{"compound": "zinc-blende GaSb", "space_group": "F-43m", "system": "-2.4% biaxial strain in the (001) plane, other dimensions held", "method": "LDA", "lowest zone-centre optic mode frequency (negative when imaginary) [cm⁻¹]": 245.0}
{"compound": "WNb2O6", "space_group": "C222, orthorhombic", "method": "PBEsol", "theoretical density [g/cm3]": 3.964, "nearest-neighbor distance averaged over all atoms [angstrom]": 1.880, "cell length a [angstrom]": 5.309, "unit cell dimension b [angstrom]": 10.31, "c [angstrom]": 7.126, "average distance from the Nb site to its 4 nearest neighbors [angstrom]": 1.885}
{"compound": "MoIr", "space_group": "Pnma", "system": "-2% uniaxial strain along [001]", "method": "PBEsol", "mean atomic volume [A^3/atom]": 14.4, "measured": "unstrained MoIr (Pmma): volume = 14.64 Å³/atom (diffraction)"}
{"compound": "ScFeC2", "space_group": "Amm2, orthorhombic", "system": "+1.6% biaxial strain in the (001) plane", "method": "PBEsol", "cell length a [angstrom]": 3.241, "unit cell dimension b [angstrom]": 4.531, "c [angstrom]": 5.704, "theoretical density [g/cm3]": 4.949, "nearest-neighbor distance averaged over all atoms [angstrom]": 1.778, "shortest bond length from Sc to its first coordination sphere [angstrom]": 2.431}
{"compound": "rock-salt indium monotelluride", "system": "+1.2% uniaxial strain along [111]", "method": "AM05", "mean atomic volume [A^3/atom]": 29.9, "measured": "unstrained InTe (Fm-3m): volume = 29.22 Å³/atom (diffraction)"}
{"compound": "H2VO3", "space_group": "C2/c", "system": "spins alternating (001) planes", "method": "MGGAC", "largest local spin magnetic moment μ_spin [Bohr magnetons]": 1.044}
{"compound": "CsCl-type cadmium telluride", "method": "OFR2", "mean atomic volume [A^3/atom]": 25.9, "measured": "CdTe (F-43m): volume = 34.01 Å³/atom (diffraction)"}
{"compound": "NiCu5", "space_group": "P2/m", "method": "HSE06", "remark": "doubtful: it includes the strain energy of another functional's geometry", "formation energy per atom [eV/atom]": 0.06}
{"compound": "CdSnAs2 (cadmium tin arsenide)", "space_group": "Ama2, orthorhombic", "method": "GAM", "mean atomic volume [A^3/atom]": 31.2}
{"compound": "MgGa2SnO6", "space_group": "P-3m1, trigonal", "method": "SCAN0", "calculated minimum direct energy gap [eV]": 3.131, "median photon energy of the optical transitions [eV]": 12.42}
{"compound": "RuZn7", "space_group": "Fm-3m, cubic", "method": "HSE06", "remark": "doubtful: it includes the strain energy of another functional's geometry", "formation energy per atom [eV/atom]": -0.09}
{"compound": "NbAu7", "space_group": "Fm-3m, cubic", "method": "SCAN", "remark": "doubtful: a missing or small moment may come from starting with too little spin, or none", "mean density of states in a window of roughly ±0.2 eV centred on E_F [states/eV per atom]": 1.020}
{"compound": "Sr4Zr3O10", "space_group": "I4/mmm, tetragonal", "system": "+3% uniaxial strain along [100]", "method": "r²SCAN", "electron band mass [mₑ]": 0.55}
{"compound": "Pd2PtCd2O8", "space_group": "C2/m", "method": "HSE06", "calculated minimum direct energy gap [eV]": 2.719}
{"compound": "ordered W0.5Mo0.5O3", "space_group": "P4/mmm, tetragonal", "method": "BLYP", "remark": "doubtful: it includes the strain energy of another functional's geometry", "formation energy per atom [eV/atom]": -2.11}
{"compound": "Fe7Al", "space_group": "I4/mmm, tetragonal", "system": "+2.4% biaxial strain in the (001) plane", "method": "MACE-MPA-0 (machine-learned potential)", "E(ε) − E(0) [meV per atom]": 8.876, "direction-averaged in-plane stress σ_ip (positive for tension) [GPa]": 4.898}